Ca3SnSe4 (No. 123), -0.8% biaxial strain parallel to (001) by HSE06 hybrid DFT -> computed band gap 0.7 eV
Mg2ZnAs2 (No. 156) by HSE06 hybrid DFT -> computed band gap 1.1 eV
PdNb2S4Se2 (No. 12), uniaxial strain ∥ [010]: +0.5% by r2SCAN meta-GGA -> computed band gap 0.0 eV
SrPbN2 (No. 122) by HSE06 hybrid DFT -> computed band gap 1.2 eV
Hf4ZrRh (P4/mmm) by TM -> computed band gap 0.0 eV
Sn2STe (No. 166) by r2SCAN meta-GGA -> computed band gap 0.0 eV
alpha-quartz SiO2, uniaxial strain ∥ [0001]: +1% by SOGGA11-X -> computed band gap 9.6 eV; vs observed: unstrained SiO2 (quartz, P3121): band gap 9.0 eV (approximate)
PbCdSSe (No. 186), keeping the HgCdSSe lattice by HSE06 hybrid DFT -> computed band gap 1.3 eV
AsTeF (No. 186) by HSE06 hybrid DFT -> computed band gap 1.8 eV
PtAlF6 (No. 12), keeping the PtInF6 lattice by HSE06 hybrid DFT -> computed band gap 0.0 eV
Cd2P2O7 (C2/m), on the lattice of Co2P2O7 by GW (G0W0 from HSE06) -> computed band gap 6.5 eV
SrZnO2 (No. 166), +2.4% biaxial strain in (0001), no Poisson relaxation by r2SCAN+D4 -> computed band gap 2.6 eV; vs observed: SrZnO2 (Pnma): band gap 3.95 eV (nanostructure, optical absorption edge)
Mg2ScSn (No. 123), +2.4% biaxial strain parallel to (001) by HSE06 hybrid DFT -> computed band gap 0.0 eV
RbCu4P3 (No. 166) by r2SCAN meta-GGA -> computed band gap 0.0 eV
SrZrAs2O8 (No. 12), pressurized to 8 GPa by revPBE0 -> computed band gap 6.4 eV
ScAlN2 (No. 156), pressurized to 10 GPa by evGW0@r2SCAN -> computed band gap 3.3 eV
Li5InO4 (P2/m) by HSE06 hybrid DFT -> computed band gap 5.0 eV
BaSrAsI (R3m), +1.6% biaxial strain in the (11-20) plane by DD-RSH-CAM -> computed band gap 2.6 eV
TaNb2C (No. 194) by OFR2 -> computed band gap 0.0 eV
TiV2Au (No. 216) by rSCAN -> computed band gap 0.0 eV
LaScNi2Sn2 (P-3m1), +0.75% shear strain between [11-20] and [0001] by DFT (PBEsol) -> computed band gap 0.0 eV
Pt3GeSi2 (No. 21), keeping the Pt3PdSi2 lattice by HSE06 hybrid DFT -> computed band gap 0.0 eV
CaF2 (No. 62) by B3PW91 -> computed band gap 10.2 eV; vs observed: CaF2 (Fm-3m): band gap 12.0 eV (approximate value)
orthorhombic WB, uniaxial strain ∥ [001]: -0.5% by HSE06 hybrid DFT -> computed band gap 0.0 eV; vs observed: unstrained WB (β, orthorhombic Bf CrB-type, Cmcm): band gap 0 eV (metallic, no gap)
In2Al3As3Bi2 (No. 44) by r2SCAN meta-GGA (remark: doubtful: the gap is so narrow that the bands may be crossed or inverted) -> computed band gap 0.0 eV
AlB3N4 (Pm), -1.5% uniaxial strain along [001], other dimensions held by TASK -> computed band gap 4.3 eV
Pd2In3 (No. 164), +2% [11-20] uniaxial strain, lateral dimensions fixed by HSE06 hybrid DFT -> computed band gap 0.0 eV
Ba4Se3Te (No. 139), uniaxial strain ∥ [110]: +0.5% by DFT (PBEsol) -> computed band gap 1.7 eV
Hg5Se2Te3 (No. 119), keeping the Cd5Se2Te3 lattice by MVS -> computed band gap 0.7 eV
Ba2Cu3AgO4 (No. 12), pressurized to 4.5 GPa by r2SCAN meta-GGA -> computed band gap 1.9 eV
weberite Sr2Sb2O7, -2.4% biaxial strain parallel to (001) by r2SCAN meta-GGA -> computed band gap 2.6 eV; vs observed: unstrained Sr2Sb2O7 (Imma): band gap 3.86 eV
Pb5S2Se2Te (No. 160), uniaxial strain ∥ [0001]: +2% by r2SCAN meta-GGA (remark: doubtful: the cell may not be fully relaxed) -> computed band gap 0.6 eV